Ce2N2Te (I4/mmm), temperature: 300 / DFT (r2SCAN) / r2SCAN-BTE phonon thermal conductivity at room temperature, maximised over all directions 10.96 W/mK / lowest principal lattice thermal conductivity at room temperature from the phonon Boltzmann equation with r2SCAN force constants 3.04 W/mK / κL,max/κL,min at room temperature (r2SCAN, BTE) 3.61 / direction-averaged phonon thermal conductivity of the isotopically pure crystal at room temperature from the Boltzmann transport equation with r2SCAN 8.46 W/mK / mean relative spectral width of the phonon modes at room temperature from Boltzmann transport theory at the r²SCAN level 1.5 % / fractional contribution of intermode tunnelling to κph at room temperature from the phonon Boltzmann equation in r2SCAN 1 %
K2CaOsO6 (Fm-3m), temperature: 300 / Boltzmann equation in PET-MAD, on a structure that the potential relaxed and DFT didn't / average phonon thermal conductivity at room temperature from Boltzmann transport with an ML potential 5.18 W/mK / largest eigenvalue of the κl tensor at room temperature (MLIP + BTE) 5.18 W/mK / smallest principal value of the MLIP-based BTE lattice thermal conductivity tensor at room temperature 5.18 W/mK / max-to-min anisotropy ratio of the phonon thermal conductivity at room temperature from BTE calculations with a machine-learned force field 1.00 / mean phonon thermal conductivity κph at room temperature for isotopically pure material (Boltzmann transport, machine-learned force field) 5.32 W/mK / mean relative phonon linewidth at room temperature (BTE, machine-learning potential) 4.3 %
La(CN2)F (Pmmm) / hybrid DFT (HSE06) / total magnetic moment per atom 0.00 μB/atom
TlTaBr5Cl3 (P1) / hybrid DFT (HSE06) / theoretical lowest direct bandgap 2.71 eV / theoretical electronic band gap Eg with SOC included 2.56 eV
LiGe (Cmcm) / DFT (r2SCAN) / ΔHf -0.24 eV per atom
Zn2SeS (P-4m2) / DFT (r2SCAN) / density 4.76 g/cc / formation energy ΔEcp relative to the most competing phases 10 meV atom⁻¹ / cohesive energy per atom 3.01 eV per atom
PrInSn2 (P4/mmm) / DFT (r2SCAN) (remark: 4f moments left out) / total magnetic moment per atom 0.00 μB/atom
BaIn3Al (I4mm) / DFT (PBEsol) / ΔHf -0.36 eV per atom
Cu2GeSe4 (I-42m) / DFT (r2SCAN) / total magnetic moment per atom 0.00 μB/atom
CsMn4As3 (P4/mmm) / r2SCAN+rVV10 / me* 1.32 m_0
RbInSi2S6 (P32) / r2SCAN+rVV10 / atomic volume 24.6 Å3/atom
LiRu2Si (Fm-3m) / DFT (r2SCAN) / density 8.23 g/cc / cohesive energy per atom 5.05 eV per atom / DOS(EF) 0.89 per eV per atom
Be(OH)F (Pmn21) / hybrid DFT (HSE06) / theoretical Eg 9.46 eV
Tl2BiF5 (Fmm2) / G0W0 with spin-orbit coupling / theoretical Eg 5.67 eV
L12 YbAl3 / phonons alone in r2SCAN, at 300 K / electron mean free path λ at room temperature (r2SCAN) 17.6 nm
trirutile-type Li2TiF6 / DFT (r2SCAN) / static dielectric constant κ 8.5
BiB2O4F (P3_2) / hybrid DFT (HSE06) / atomic volume 10.6 Å3/atom; vs measured: volume = 10.52 Å³/atom (diffraction)
BaSr5 (Cmmm) / DFT (r2SCAN) / atomic volume 58.4 Å3/atom
Li2AgGe2 (I4_1/amd) / DFT (r2SCAN) / density 5.22 g/cc / formation energy ΔEcp relative to the most competing phases 18 meV atom⁻¹ / cohesive energy per atom 3.00 eV per atom / DOS(EF) 0.17 per eV per atom
NaSnBr3 (Cc) / r2SCAN+rVV10 / ΔHf -1.19 eV per atom
PrZn2 (Imma) / DFT (r2SCAN) (remark: 4f moments left out) / total magnetic moment per atom 0.00 μB/atom
Ta2MoOs (Fm-3m) / DFT (r2SCAN) / atomic volume 16.2 Å3/atom
NaAsS2 (P2_1/c) / r2SCAN+rVV10 / atomic volume 22.9 Å3/atom; vs measured: volume = 23.13 Å³/atom (diffraction)
LuPtAs (F-43m) / r2SCAN+D4 / density 12.19 g/cc / formation energy ΔEcp relative to the most competing phases 363 meV atom⁻¹ / DOS(EF) 0.04 per eV per atom
Cs2PtCl4F (P4/mmm) / r2SCAN+rVV10 / density 4.24 g/cc / formation energy ΔEcp relative to the most competing phases 54 meV atom⁻¹ / cohesive energy per atom 3.47 eV per atom
RhSi3SbAs2 (Cm) / r2SCAN+rVV10 / static dielectric constant κ 21.3
LaTiNbO6 (Cc) / DFT (r2SCAN) / theoretical Eg 3.85 eV
double perovskite Cs2BiCuBr6 / hybrid DFT (HSE06) / theoretical Eg 1.61 eV
Mg2Rh3Ge (P63/mmc) / DFT (r2SCAN) / total magnetic moment per atom 0.00 μB/atom
ZnTiF6 (Fm-3m) / DFT (r2SCAN) / density 3.24 g/cc / formation energy ΔEcp relative to the most competing phases 8 meV atom⁻¹ / cohesive energy per atom 4.70 eV per atom
Cs2TlSbI6 (Fm-3m) / hybrid DFT (HSE06) / ΔHf -0.99 eV per atom
Sb3O3(BO3) (R3) / r2SCAN+rVV10 / ΔHf -1.63 eV per atom